YNbO4 in P-4m2 by LAK → theoretical smallest direct gap 2.545 eV [expt.: YNbO4 (monoclinic fergusonite, C2/c): band gap = 4.55 eV (powder, UV-vis diffuse reflectance)]
HfZrO4 in R-3m, pressure: 3 GPa by GGA-PBEsol → lowest optical phonon at the zone centre (negative if imaginary) 111.0 cm⁻¹
CsSrI3 in Pm-3m by SevenNet-0+D3(BJ) (machine-learned potential) → shear modulus (Hill average) 4.77 GPa, Young's modulus (Hill average) 12.87 GPa, elastic constant C11 32.96 GPa, elastic constant C12 4.58 GPa, elastic constant C44 1.81 GPa, Poisson's ratio (Hill average) 0.347
Y2InGaO6 in P-6m2, at the lattice parameters of Sc2InGaO6 by GGA-PBEsol → hole mass (harmonic mean over directions) 1.205 m_e
Mg3Zn5S4Se4 in Pm, +1.5% uniaxial strain parallel to [010] by GGA-PBEsol → volume 22.2 Å³ per atom
BaCdOS in Cmcm by r²SCAN → volume 21.8 Å³ per atom
Si2GeSn in P3m1, ε_biax = -3% in the (0001) plane by GGA-PBE → strain normal to the (0001) plane 1.092 %
InGaNSb in R3m, ε_biax = +1% in the (0001) plane by GGA-PBE (remark: doubtful) → mean Fermi velocity 4.523 10⁵ m/s, energy relative to the unstrained cell 1.437 meV/atom
Ta3VS10 in P4mm, pressure: 1 GPa by GGA-PBE → net moment 0.06 μB per atom
Fe3NiSb3As5 in Pm by r²SCAN → spin polarisation near the Fermi level -31.37 %, largest spin moment on one atom 1.396 μB
AgSbO2 in Pmc21 by GGA-PBE → mean electron mass 0.34 electron masses
KCaCO3F in P-6m2, ε_biax = +2% in the (0001) plane by GGA-PBE → mean electron mass 0.61 electron masses
LuYAl2O6 in P-3m1 by GGA-PBE → volume 11.7 Å³ per atom
calcite-type GaBO3, +3% biaxial strain parallel to (0001), zero out-of-plane strain by PBE0@PBE → theoretical smallest direct gap 5.504 eV
Y3AlN4 in P-43m by GGA-PBEsol → density 4.608 g/cm³, mean distance to the nearest neighbour 2.076 Å, lattice constant a 5.014 Å, mean distance from the Y site to its 4 nearest neighbours 2.244 Å
YScAl4N6 in Cm, ε_biax = -1.5% in the (001) plane by GGA-PBE → volume 10.2 Å³ per atom
AuInS2 in P3m1 by GGA-PBE → energy of formation -0.26 eV per atom
Sc2In2AlN5 in R3m by PET-OMat-S (machine-learned potential) → elastic constant C44 102.4 GPa
BaSrZr2O6 in P4/mmm, ε_biax = +1.5% in the (001) plane by GGA-PBEsol → lattice constant a 4.220 Å, lattice constant c 8.258 Å, density 5.685 g/cm³, mean distance to the nearest neighbour 2.255 Å, shortest distance from Sr to its first shell of neighbours 2.916 Å, longest distance from Sr to its first shell of neighbours 2.984 Å
SrMn2As2O8 in R-3 by PBE+U → largest spin moment on one atom 4.610 μB
zinc-blende InP in F-43m, under uniaxial strain of -2.25% in the [110] direction, other dimensions fixed by GFN1-xTB (tight binding) (remark: without LO-TO splitting) → top optical phonon 347 cm⁻¹ [expt.: unstrained InP (zinc blende, F-43m): highest zone-centre phonon = 305 cm⁻¹ (single crystal, 300 K, Raman scattering)]
Zn3HgTe4 in Amm2, chemically ordered, Imm2 by GGA-PBEsol → density 6.379 g/cm³, mean distance to the nearest neighbour 2.652 Å, lattice constant a 4.366 Å, lattice constant b 8.740 Å, lattice constant c 12.38 Å
HfGeO4 in Cmmm, at the lattice parameters of TiGeO4 by SCAN → theoretical smallest direct gap 2.591 eV
MgGa2GeN4 in I-4, ε_biax = +3% in the (110) plane by PET-MAD-S 1.6 (machine-learned potential) → volume 12.1 Å³ per atom
FeRu in P4/mmm, +0.5% uniaxial strain parallel to [100] by GGA-PBE (remark: doubtful) → lowest optical phonon at the zone centre (negative if imaginary) 116.3 cm⁻¹
CuPt-ordered In2AsSb by PET-MAD-S 1.6 (machine-learned potential) → volume 31.6 Å³ per atom
MnGeO3 in R3c by PET-OMat-S (machine-learned potential) (remark: not the ground state) → shear modulus (Hill average) 90.10 GPa, Young's modulus (Hill average) 228.8 GPa, elastic constant C11 328.9 GPa, elastic constant C12 138.8 GPa, elastic constant C13 82.09 GPa, elastic constant C33 253.4 GPa
ZrS2 in P-3m1 by PBE+D3(BJ) → shear modulus (Hill average) 27.74 GPa, Young's modulus (Hill average) 67.36 GPa, elastic constant C11 136.9 GPa, elastic constant C12 26.48 GPa, elastic constant C13 8.84 GPa
Al2B2N3P in Cm by GGA-PBE → mean electron mass 0.48 electron masses
CuAu-ordered CuInSe2, +2% biaxial strain parallel to (001), zero out-of-plane strain by PBEsol+D3 → theoretical band gap 0.00 eV [expt.: unstrained CuInSe2 (chalcopyrite, I-42d): band gap = 1.02 eV (300 K)]
NbSi4C5 in P3m1 by GGA-PBEsol → density of states within about 0.2 eV of the Fermi level 0.322 states/eV per atom
K2NiF4-type Ca2SiO4, ε_biax = -1% in the (110) plane by GGA-PBEsol → mean electron mass 0.60 electron masses